Simulation summary

[HSE06] Mn3 Nb2 Pd1 [No. 194]: calculated energy gap = 0.0 eV
[BLYP] C1 Mo1 Si1 Ti1 [No. 160], pressure: 6 GPa: calculated energy gap = 0.0 eV
[SevenNet-0 (machine-learned potential)] CdSO₄ (cadmium sulfate) [No. 15]: mean atomic volume = 15 Å^3/atom [lab value: CdSO4 (Pmn21): volume = 12.12 Å³/atom (diffraction)]
[PBEsol] Mo3 S2 Se2 [No. 12]: near-Fermi-level density of states (DOS, window half-width ≈ 0.2 eV) = 0.664 states/eV per atom